Calculated properties

According to hybrid DFT (HSE06), cubic ScCdPt4 (#216) has a cell volume per atom of 17 A^3/atom.
At the hybrid DFT (HSE06) level, Rb2SnCl2I4 (C2/m) shows a calculated Eg^dir of 1.731 eV.
According to PET-OMat-S+D3(BJ) (machine-learned potential), MgZn2S3 (P63mc) has a lattice thermal conductivity (κxx + κyy + κzz)/3 at room temperature of 14.69 W/m-K, a lattice thermal conductivity κ⊥ (normal to c) at room temperature of 16.26 W/m-K, a c-axis component of the lattice thermal conductivity tensor at room temperature of 11.56 W/m-K and an average κL at room temperature (isotopically pure) of 15.35 W/m-K.
At the PET-MAD-S 1.6 (machine-learned potential) level, monoclinic ordered Al2As0.5Sb0.5Bi (#10) (at 1 GPa) shows a lowest zone-center optical phonon frequency (negative if imaginary) of 24.75 cm⁻¹.
According to DFT (r2SCAN), trigonal Hf3PtZn2 (#164) has a cell volume per atom of 18 A^3/atom.
According to DFT (r2SCAN), Pb5SnS4Se2 (P-3m1) has a cell volume per atom of 27 A^3/atom.
At the SCAN0 level, tetragonal AgCuHgSiSe4 (#82) shows a calculated Eg^dir of 1.733 eV.
At the DFT (r2SCAN) level, tetragonal Y4PdZn (#123) shows an E_form of -0.4 eV/atom.
At the DFT (r2SCAN) level, trigonal Cd6SSe4Te (#156) (remark: without LO-TO splitting) shows a highest optical phonon frequency at Γ of 275 cm⁻¹.
In experiments on CdTe (F-43m), the volume is 34.01 Å³/atom (diffraction). According to AM05, wurtzite CdTe (#186) has a cell volume per atom of 35 A^3/atom.
At the PBEsol+DMFT level, RuTeF (P3m1) shows a long-time d-shell moment in the paramagnet (maximum over sites) of 0.621 Bohr magnetons, a maximum equal-time d-shell moment of 1.662 Bohr magnetons and a quasiparticle mass enhancement 1/Z of 1.733.
At the DFT-PBEsol level, rhombohedral In3Ga2AsBi4 (#160) shows an elastic stiffness coefficient c44 of 15.08 GPa, a Voigt-Reuss-Hill Poisson ratio ν_VRH of 0.326, a longitudinal wave velocity of the polycrystalline aggregate of 2.990 km/s, a transverse wave speed cT in a polycrystalline solid of 1.520 km/s and an elastic Debye temperature θD of 157.4 K.
According to hybrid DFT (HSE06), L21 ScCu2Al has a lowest zone-center optical phonon frequency (negative if imaginary) of 118.9 cm⁻¹.
At the PBEsol+DMFT level, orthorhombic NiAsS (#31) shows a long-time d-shell moment in the paramagnet (maximum over sites) of 0.141 Bohr magnetons, a maximum equal-time d-shell moment of 1.056 Bohr magnetons and a quasiparticle mass enhancement 1/Z of 1.269.
According to optB86b-vdW, ZnIn4P4S (R3m) (remark: doubtful: it includes the strain energy of another functional's geometry) has an E_form of -0.3 eV/atom.
According to DFT-PBEsol, triclinic ZnInAlSeTe3 (#1) (remark: doubtful) has a static dielectric constant of 12.
At the HSE06+D3(BJ) level, Ca3Sb2S4Te2 (R-3m) (-0.75% biaxial strain in the (0001) plane) shows a cell volume per atom of 25 A^3/atom.
At the PBEsol+DMFT level, hexagonal MnTe (#194) (remark: not the ground state) shows a long-time d-shell moment in the paramagnet (maximum over sites) of 3.572 Bohr magnetons and a maximum equal-time d-shell moment of 3.707 Bohr magnetons.
At the MACE-MPA-0 (machine-learned potential) level, tetragonal Sr4ZnAu (#123) shows a bulk modulus B of 20 GPa.
According to WC, rhombohedral MgRh5 (#155) (+2.4% biaxial strain in the (0001) plane, other dimensions held) has a density of states N(E) averaged over approximately EF ± 0.2 eV of 1.532 states/eV per atom.
According to DFT-PBEsol, trigonal CuAsSe (#164) (remark: without LO-TO splitting) has a highest optical phonon frequency at Γ of 262 cm⁻¹.
At the MACE-MPA-0 (machine-learned potential) level, cubic La2ZnSi (#225) shows a shear modulus (VRH average) of 14.73 GPa, a Hill-averaged Young's modulus of 40.45 GPa, an elastic stiffness coefficient c11 of 61.47 GPa, an elastic stiffness coefficient c12 of 48.71 GPa, an elastic stiffness coefficient c44 of 25.52 GPa and a Voigt-Reuss-Hill Poisson ratio ν_VRH of 0.373.
At the PET-OMat-S (machine-learned potential) level, orthorhombic Y2Sc2InN5 (#71) shows a cell volume per atom of 13 A^3/atom.
According to hybrid DFT (HSE06), LiTiRhPb (F-43m) (on the lattice of LiZrRhPb) has a calculated Eg^dir of 1.813 eV.